Calculated properties

crystal & symmetry & case & method & remark & result & experiment \\
\hline
CaY2SnN & P4/mmm & neutral Sn interstitial, 30-atom cell & TM & - & near-Fermi-level density of states (DOS, window half-width ≈ 0.4 eV) 0.362 states/eV per atom & - \\
Ti4Co3Ni & Amm2, no. 38 & - & r2SCAN+rVV10 & - & near-Fermi-level density of states (DOS, window half-width ≈ 0.4 eV) 0.783 states/eV per atom & - \\
CrIrAl2 & Fm-3m, no. 225 & - & TM & - & near-Fermi-level density of states (DOS, window half-width ≈ 0.4 eV) 0.652 states/eV per atom; degree of spin polarisation around EF -55.27 %; maximum site-projected spin moment 2.795 Bohr magnetons & - \\
In3Al2N4As & Cm, no. 8 & Pb_Al (next to 1 N), 1 of 6 replaced & GGA-PBEsol & - & near-Fermi-level density of states (DOS, window half-width ≈ 0.4 eV) 0.147 states/eV per atom & - \\
ZrPtIn5 & P4/mmm & - & mBEEF & - & near-Fermi-level density of states (DOS, window half-width ≈ 0.4 eV) 0.420 states/eV per atom & - \\
Sc2Zr2BiAs & I4mm & Sn substituting for Bi, 1 in 5 & r²SCAN & - & near-Fermi-level density of states (DOS, window half-width ≈ 0.4 eV) 0.845 states/eV per atom & - \\
Ba3Ag8Ga3 & P-1, no. 2 & - & r2SCAN+SOC & - & near-Fermi-level density of states (DOS, window half-width ≈ 0.4 eV) 0.475 states/eV per atom & - \\
TaRu2RhAl2 & P4mm, no. 99 & V_Rh (q = 0) (site 2 of 2), supercell of 48 atoms & LDA & - & near-Fermi-level density of states (DOS, window half-width ≈ 0.4 eV) 0.626 states/eV per atom & - \\
Co21Ga2B6 & Fm-3m & Fe substituting for Co (next to 2 B), 1 in 21 & HSE & doubtful: the cells may be in different spin or electronic states, so their differences needn't come from the stated change & near-Fermi-level density of states (DOS, window half-width ≈ 0.4 eV) 0.178 states/eV per atom; degree of spin polarisation around EF 4.72 %; total spin magnetic moment of the cell 38.03 Bohr magnetons; maximum site-projected spin moment 3.240 Bohr magnetons & - \\
Fe3NiB4 & Imm2, no. 44 & - & LDA & - & near-Fermi-level density of states (DOS, window half-width ≈ 0.4 eV) 0.624 states/eV per atom; degree of spin polarisation around EF -48.47 %; maximum site-projected spin moment 1.326 Bohr magnetons & - \\
Sr5Ca2 & C2/c, no. 15 & - & r²SCAN & - & near-Fermi-level density of states (DOS, window half-width ≈ 0.4 eV) 1.419 states/eV per atom & - \\
Ca2La4As3N2 & I4/mmm, no. 139 & - & GGA-PBEsol & - & near-Fermi-level density of states (DOS, window half-width ≈ 0.4 eV) 0.233 states/eV per atom & - \\
D03 Fe3Ga & - & Ni_Fe (next to 8 Fe), 1 of 24 replaced & GGA-PBEsol & - & near-Fermi-level density of states (DOS, window half-width ≈ 0.4 eV) 1.041 states/eV per atom; degree of spin polarisation around EF -29.71 %; total spin magnetic moment of the cell 45.35 Bohr magnetons; maximum site-projected spin moment 2.410 Bohr magnetons & - \\
Ca2CoNiN2 & Pmmm, no. 47 & - & EV93 & doubtful: the cells may be in different spin or electronic states, so their differences needn't come from the stated change & near-Fermi-level density of states (DOS, window half-width ≈ 0.4 eV) 0.601 states/eV per atom & - \\
Hf4TiC2N3 & Immm & S substituting for C, 1 in 6 & r²SCAN & - & near-Fermi-level density of states (DOS, window half-width ≈ 0.4 eV) 0.324 states/eV per atom & - \\
Au3Zn5Cu3 & Cm, no. 8 & - & HSE & - & near-Fermi-level density of states (DOS, window half-width ≈ 0.4 eV) 0.219 states/eV per atom; mixing energy relative to Au3Cu8 and Au3Zn8 in the C2/m structure -63.83 meV per atom & - \\
AuCu4Mg2Zn2 & Imm2, no. 44 & - & r2SCAN+SOC & - & near-Fermi-level density of states (DOS, window half-width ≈ 0.4 eV) 0.276 states/eV per atom & - \\
Co3Si & P6_3/mmc, no. 194 & W_Si, 1 of 6 replaced & r²SCAN & - & near-Fermi-level density of states (DOS, window half-width ≈ 0.4 eV) 1.055 states/eV per atom & - \\
Mg3Y3CuZnGa & P3, no. 143 & - & r2SCAN+D3(BJ)-ATM & - & near-Fermi-level density of states (DOS, window half-width ≈ 0.4 eV) 0.692 states/eV per atom & - \\
RhSn2 & I4/mcm, no. 140 & Ir_Rh, 1 of 8 replaced & r2SCAN+SOC & - & near-Fermi-level density of states (DOS, window half-width ≈ 0.4 eV) 0.347 states/eV per atom & - \\
SnZrNb2S8 & P2/m, no. 10 & - & r2SCAN+D3(BJ) & - & near-Fermi-level density of states (DOS, window half-width ≈ 0.4 eV) 0.424 states/eV per atom & - \\
L10 CoPt & P4/mmm & - & r²SCAN & - & near-Fermi-level density of states (DOS, window half-width ≈ 0.4 eV) 0.848 states/eV per atom; degree of spin polarisation around EF -64.47 %; maximum site-projected spin moment 2.154 Bohr magnetons & ordered moment = 1.7 μB (for Co, on a powder) \\
Sr2Zn3Ga5 & P-4m2 & neutral Sr vacancy, 30-atom cell & r2SCAN+D3(BJ)-ATM & - & near-Fermi-level density of states (DOS, window half-width ≈ 0.4 eV) 0.344 states/eV per atom & - \\
Mg3Y3Ag2Zn & P31m, no. 157 & - & r²SCAN & - & near-Fermi-level density of states (DOS, window half-width ≈ 0.4 eV) 0.720 states/eV per atom & - \\
Co2Pt2Ni4SiGe3 & I4mm & - & GGA-PBEsol & - & near-Fermi-level density of states (DOS, window half-width ≈ 0.4 eV) 0.762 states/eV per atom; mixing energy relative to CoPtNi2Ge2 and CoPtNi2Si2 in the P4mm structure 1.585 meV per atom & - \\
Sc3AsSeS & Imm2, no. 44 & - & BEEF-vdW & - & near-Fermi-level density of states (DOS, window half-width ≈ 0.4 eV) 0.505 states/eV per atom; mixing energy relative to Sc3AsSe2 and Sc3AsS2 in the Immm structure 4.506 meV per atom & - \\
ScTe & P63/mmc & - & mTASK & - & near-Fermi-level density of states (DOS, window half-width ≈ 0.4 eV) 0.574 states/eV per atom & - \\
BaCuS2 & P4/mmm, no. 123 & - & GGA-PBEsol & - & near-Fermi-level density of states (DOS, window half-width ≈ 0.4 eV) 0.334 states/eV per atom; Voigt–Reuss–Hill shear modulus 28.43 GPa; VRH Young's modulus 73.68 GPa; elastic constant C11 131.5 GPa; elastic constant C12 55.53 GPa; elastic constant C13 24.98 GPa & - \\
Ca5Ge3 & I4/mcm, no. 140 & - & LAK & doubtful: the average over energy may be far from the value at the Fermi level itself, and can even change the other way & near-Fermi-level density of states (DOS, window half-width ≈ 0.4 eV) 0.469 states/eV per atom & - \\
NiAg7Al8 & Pm-3m, no. 221 & - & HSE03 & - & near-Fermi-level density of states (DOS, window half-width ≈ 0.4 eV) 0.359 states/eV per atom; ω_max(Γ) of the simulation cell 282.5 cm-1 & - \\
HfTaSeTeS2 & Pm, no. 6 & - & r2SCAN+rVV10 & - & near-Fermi-level density of states (DOS, window half-width ≈ 0.4 eV) 0.401 states/eV per atom; mixing energy relative to HfTaSeTe3 and HfTaSeS3 in the Pm structure 22.59 meV per atom & - \\
MgLaSn & P31m, no. 157 & V_La (q = 0), supercell of 27 atoms & HSE & - & near-Fermi-level density of states (DOS, window half-width ≈ 0.4 eV) 0.573 states/eV per atom & - \\